First-principles data

NiCoIr₂ (C2/m) / N12 / volume: 12.5 Å³/atom
WCo3In2 (P4/mmm) / PBEsol / lowest optical phonon at the zone centre (negative if imaginary): 80.81 cm⁻¹
Al₂In₃P₄N (Imm2) / PBEsol / lowest optical phonon at the zone centre (negative if imaginary): 52.85 cm⁻¹
Ag₂KSbSe₄ (I4̄2m), +0.5% biaxial strain in the (100) plane / r2SCAN / computed band gap: 0.30 eV
chalcopyrite magnesium silicon arsenide, -3% biaxial strain in the (001) plane / PBEsol / computed smallest direct gap: 1.359 eV; vs expt.: unstrained MgSiAs2 (I-42d): band gap = 1.83 eV
Pb₂SeTe (Pmm2), +2.4% uniaxial strain along [010], other dimensions held / HSE06 (remark: without LO-TO splitting) / top optical phonon: 96 cm-1
LuYLi₂S₄ (I4̄m2) / LDA / mean electron mass: 0.34 m_e
CdMgGe₂P₄ (I4̄) / BEEF-vdW / energy of formation: -0.22 eV/atom
YAsTe (P4/nmm), at 1.5 GPa / PET-OMat-S (machine-learned potential) (remark: without LO-TO splitting) / top optical phonon: 185 cm-1
As₄Se₃ (tetraarsenic triselenide) (R3̄m), at 4.5 GPa / rev-vdW-DF2 / lowest optical phonon at the zone centre (negative if imaginary): 53.29 cm⁻¹
Au₂RbK₂CsP₂ (Pm), -1% biaxial strain in the (001) plane / DD-RSH-CAM / computed smallest direct gap: 1.925 eV
β-gallium(II) sulfide, +0.75% uniaxial strain along [0001] / PET-MAD-S 1.6+D3(BJ) (machine-learned potential) / mean lattice thermal conductivity at 300 K: 25.28 W/(m K) / lattice thermal conductivity across the c axis at 300 K: 37.06 W/(m K) / lattice thermal conductivity along the c axis at 300 K: 1.734 W/(m K) / mean lattice thermal conductivity at 300 K with a single isotope of each element: 27.25 W/(m K); vs expt.: unstrained GaS (P63/mmc): thermal conductivity = 10 W/(m K) (single crystal, in the basal plane, 295 K, steady-state heat flow)
Rb3TeO3F3 (R3) / SevenNet-l3i5 (machine-learned potential) / bulk modulus: 30 GPa
Ba4CaSe5 (I4/mmm) / rVV10 (remark: doubtful) / mean electron mass: 0.42 m_e
Nb₂Sc₅O₁₂ (C2/m) / PBEsol / density of states within about 0.4 eV of the Fermi level: 0.061 states/eV per atom / shear modulus (Hill average): 40.70 GPa / Young's modulus (Hill average): 113.0 GPa / Poisson's ratio (Hill average): 0.388 / longitudinal speed of sound in a polycrystal: 6.931 km/s / transverse speed of sound in a polycrystal: 2.968 km/s
PdSrP (I4₁md), -1.5% uniaxial strain along [100], other dimensions held / HSE06 / density of states within about 0.2 eV of the Fermi level: 0.339 states/eV per atom / energy relative to the unstrained cell: 1.942 meV/atom / uniaxial stress, positive in tension: -1.915 GPa